PBE gives ordered PtGe0.25Si0.75 [Pm, no. 6] (fixed Ni4GeSi3 cell) a density of states within about 0.2 eV of the Fermi level of 0.211 states/eV per atom.

revPBE predicts that Ti8C5 [R-3m] (at 12 GPa) has a density of states within about 0.4 eV of the Fermi level of 0.478 states/eV per atom.

SevenNet-0+D3(BJ) (machine-learned potential) predicts that Ga4Te2SeS [P3m1] (remark: without LO-TO splitting) has a top optical phonon of 276 cm⁻¹.

PBEsol gives NaLi2H3 [P-3m1, no. 164] (-1% [11-20] uniaxial strain) an energy relative to the unstrained cell of 0.219 meV/atom and a uniaxial stress, positive in tension of -0.708 GPa.

PBEsol gives Ti7NiSi8 [Pm, no. 6] (biaxial ε∥ = +2.4%, (001) plane) a calculated band gap of 0.0 eV.

LDA (VWN) gives an ultrathin sheet of NbWReS6 a calculated band gap of 1.3 eV.

PET-OMAD-S (machine-learned potential) predicts that HfSn5N8 [F-43m, no. 216] has a volume of 13 Å³ per atom.

PBE predicts that Pb2TiSnO6 [Pmm2] (+1.5% biaxial strain in the (010) plane) has a mean electron mass of 0.66 electron masses.

LDA predicts that Mn2Sb2Te5 [P-3m1] (+1.5% uniaxial strain along [11-20]) has a density of states within about 0.2 eV of the Fermi level of 0.198 states/eV per atom, a spin polarisation near the Fermi level of 11.17 % and a largest spin moment on one atom of 4.595 μB.

r2SCAN predicts that rocksalt tin monoarsenide [Fm-3m, no. 225] (external pressure of 2 GPa) has a density of states within about 0.2 eV of the Fermi level of 0.295 states/eV per atom and a mean Fermi velocity of 15.57 10⁵ m/s.

SCAN predicts that bismuth(I) iodide [Pm-3m, no. 221] (remark: doubtful) has a density of states within about 0.2 eV of the Fermi level of 0.788 states/eV per atom.

TPSS gives TiMoSi2 [Pmm2, no. 25] a density of states within about 0.2 eV of the Fermi level of 0.459 states/eV per atom and a mean Fermi velocity of 5.238 10⁵ m/s.

MACE-MPA-0 (machine-learned potential) gives NiAl9 [P-6m2, no. 187] an elastic constant C44 of 10.98 GPa, a Poisson's ratio (Hill average) of 0.390, a longitudinal speed of sound in a polycrystal of 5.796 km/s, a transverse speed of sound in a polycrystal of 2.462 km/s and an elastic Debye temperature of 331.0 K.

PET-OMat-S (machine-learned potential) gives Cr5FeSe3Te3 [P3m1, no. 156] (biaxial ε∥ = -0.5%, (0001) plane) a volume of 21 Å³ per atom.

HSE06@PBE predicts that an ultrathin sheet of lead sulphate has an electron affinity of 2.9 eV.

revPBE predicts that ordered Cd0.2Hg0.8S [R3m, no. 160] (remark: doubtful: it includes the strain energy of another functional's geometry) has an energy of formation of -0.5 eV per atom.

PBE+D3(BJ) predicts that Mg2Cd2ZnHgTe6 [C2, no. 5] (biaxial ε∥ = +1%, (100) plane) has a mean electron mass of 0.07 electron masses.

rev-vdW-DF2 gives HfSnS2Se2 [P3m1, no. 156] (biaxial ε∥ = +2%, (0001) plane) a volume of 25 Å³ per atom.

PBEsol predicts that PbHfO2S [Pmm2, no. 25] (external pressure of 8 GPa) has a calculated band gap of 1.2 eV.

rSCAN predicts that Pt2Al3 [P-3m1, no. 164] (external pressure of 15 GPa) has a density of states within about 0.2 eV of the Fermi level of 0.155 states/eV per atom.

PBEsol predicts that Y2Sc2AlN5 [R3m] has an energy of formation of -1.7 eV per atom.

PBE gives Rh2CdGe3 [Fmm2, no. 42] a volume of 17 Å³ per atom.

r2SCAN gives TiCr2NbO8 [Cmmm] a net moment of 0.4 μB per atom.

r2SCAN predicts that W3MoO12 [P4/mmm] (+1.12% shear strain between [100] and [001]) has an energy relative to the unstrained cell of 0.386 meV/atom and a shear stress of 0.808 GPa.

PBE predicts that HfV3Si4 [Pm, no. 6] has a calculated band gap of 0.0 eV.

PBEsol gives H2HgSiO4 [Pm, no. 6] a volume of 9 Å³ per atom.

PET-OMAD-S (machine-learned potential) predicts that YInN2 [P4/mmm, no. 123] (external pressure of 3 GPa) has a bulk modulus of 174 GPa.

r2SCAN predicts that Ga3BP4 [R3m, no. 160] has a mean electron mass of 0.24 electron masses.

LDA predicts that ZrVSiGe [Pmm2, no. 25] has a density of states within about 0.2 eV of the Fermi level of 0.558 states/eV per atom.

PBEsol predicts that ordered Ge1.5Si1.5N4 [R3, no. 146] (-1.2% [0001] uniaxial strain) (remark: doubtful) has a hole mass (harmonic mean over directions) of 1.364 m_e.

PBE0 gives Ba4Nb2O9 [P63/m] (+2.4% biaxial strain in the (0001) plane, other dimensions held) a calculated band gap of 5.9 eV.

GW (G₀W₀@PBE) gives wurtzite gallium monophosphide [P63mc, no. 186] (biaxial ε∥ = +3%, (0001) plane) a calculated band gap of 1.3 eV. Experiment gives GaP (P63mc) a band gap of 2.19 eV (nanostructure, film, 10 K, photoluminescence excitation).